- GaAl3N3As (space group P3m1): r2SCAN+D3(BJ)-ATM V/N 13.0 Å³/atom
- CsTiO6I (space group P312): DFT (r2SCAN) V/N 17.5 Å³/atom
- Mg2Sc3Zr (space group P4/mmm): DFT (r2SCAN) V/N 23.7 Å³/atom
- Ba2Pt2Al3 (space group C2/m): PET-MAD-S 1.6 (machine-learned potential) V/N 24.2 Å³/atom
- MnSc2FeO6 (space group R-3): DFT (r2SCAN) (remark: not the ground state) V/N 10.7 Å³/atom
- Mg3STe2 (space group Imm2): rMS-RPBEl V/N 30.6 Å³/atom
- IrNiSi4 (space group R-3m): DFT (PBEsol) V/N 14.2 Å³/atom
- ZrTi2SnSe8 (space group C2/m): rVV10 V/N 24.8 Å³/atom
- CuAu3Li16 (space group I4/m): r2SCAN+SOC V/N 15.8 Å³/atom
- Sr4Mn3ReSi4 (space group I-42m): r2SCAN+rVV10 V/N 24.9 Å³/atom
- LiTiRhPb (space group F-43m): LAK V/N 16.7 Å³/atom
- Ca2LaYAl4Si4 (space group C2/m): DFT (r2SCAN) V/N 22.0 Å³/atom
- CuCd2GaTeS3 (space group Cm): PET-OMat-S (machine-learned potential) V/N 24.6 Å³/atom
- Co5Ga4Al (space group P4/mmm): MACE-MPA-0 (machine-learned potential) V/N 11.9 Å³/atom
- ScZrSnC (space group P-6m2): r2SCAN+D3(BJ)-ATM V/N 17.9 Å³/atom
- LaPd4Hg (space group F-43m): revTPSS V/N 18.3 Å³/atom
- CaMg2SbAs (space group P3m1): DFT (r2SCAN) V/N 25.9 Å³/atom
- Sn (space group Cmcm): hybrid DFT (HSE06) V/N 37.9 Å³/atom [experiment: Sn (I41/amd): volume 27.05 Å³/atom (diffraction)]
- Mg2Zn2Se3Te (space group Cm): r2SCAN+D3(BJ) V/N 25.6 Å³/atom
- Nb5WGa2 (space group P-4m2): DFT (PBEsol) V/N 16.5 Å³/atom
- Hf2Ni2Au (space group P4/mbm): PET-OMat-S (machine-learned potential) V/N 16.1 Å³/atom
- GST-124 (space group R-3m): DFT (PBEsol) V/N 28.9 Å³/atom
- ZnAg (space group Fd-3m): SevenNet-0 (machine-learned potential) V/N 16.6 Å³/atom [experiment: ZnAg (Pm-3m): volume 15.72 Å³/atom (diffraction)]
- VRu5 (space group P1): DFT (r2SCAN) V/N 13.5 Å³/atom
- Mo2Pd10CuAg3 (space group Amm2): DFT (r2SCAN) V/N 15.1 Å³/atom
- CdHg2C3N6 (space group C2/m): hybrid DFT (HSE06) V/N 13.9 Å³/atom
- Ni5CuAl4 (space group P4/mmm): DFT (r2SCAN) V/N 11.6 Å³/atom
- AgAu3Hg4Se4 (space group P-1): DFT (PBEsol) V/N 25.6 Å³/atom
- Li2TlICl2 (space group I-42m): hybrid DFT (HSE06) V/N 27.4 Å³/atom
- Sc3RhCo2Ge3 (space group Amm2): r2SCAN+rVV10 V/N 15.4 Å³/atom
- Mg2Sc3Ag (space group P4/mmm): hybrid DFT (HSE06) V/N 22.2 Å³/atom
- YNi2Zn (space group Pmma): r2SCAN+rVV10 V/N 15.7 Å³/atom